Calculated properties

r²SCAN run on Au4In8LiRh3 (space group Pm-3m, No. 221) finished: magnetic moment = 0.00 μB per atom
the study of doping limits (r2SCAN, against HSE06's band edges) run on CaSiO3 (space group Cmcm) finished: VBM-referenced Fermi energy at the hole-doping limit = 1.08 eV
HSE06 run on F2Se3Zn4 (space group I41/amd, No. 141) finished: theoretical bandgap = 2.96 eV
r²SCAN run on HNaOSr (space group Amm2, No. 38) finished: self-trapping energy EST of a hole = 0.67 eV, energy of the self-trapped hole level above the valence band maximum = 1.73 eV
r²SCAN run on BaHf6N9(0001) (space group P-31m, No. 162) finished: E_vac − EF = 2.81 eV
r²SCAN run on Ca8Au3Si12 (space group P2), neutral Ca vacancy, Ca-rich finished: formation energy = 3.23 eV
DD-r2SCANH with spin-orbit coupling run on Mg2N3Sb (space group C2/c, No. 15) finished: theoretical bandgap = 2.97 eV
HSE06 run on Be3Bi2S6 (space group I-43m, No. 217) finished: theoretical bandgap = 3.28 eV
r²SCAN run on MgO6Si2Zn (space group R3, No. 146) finished: rigidity modulus = 154 GPa, tensile modulus = 384 GPa
r2SCAN+rVV10 run on AgWS2I (space group P2/c) finished: E_f = -0.64 eV atom⁻¹
HSEsol run on CaP2Si (space group I-42d, No. 122) finished: E_f = -0.76 eV atom⁻¹
r²SCAN run on NiO48Sn3V16 (space group P1, No. 1) finished: E_f = -2.28 eV atom⁻¹
r²SCAN run on FePd2 (space group P-3m1, No. 164) finished: rigidity modulus = 62 GPa, tensile modulus = 167 GPa
r2SCAN+rVV10 run on BP (space group P63mc, No. 186) finished: volume per atom = 11.6 A^3/atom; vs experiment: BP (F-43m): volume = 11.68 Å³/atom (diffraction)
r2SCANh run on P32Si8Sn7TiZn16 (space group P-4, No. 81) finished: theoretical fundamental gap including spin–orbit effects = 1.63 eV, crystal density = 3.96 g/cm3, energy relative to competing phases = 30 meV/atom
r²SCAN run on Mg4Pt9Ru3 (space group Pm-3m, No. 221) finished: magnetic moment = 0.00 μB per atom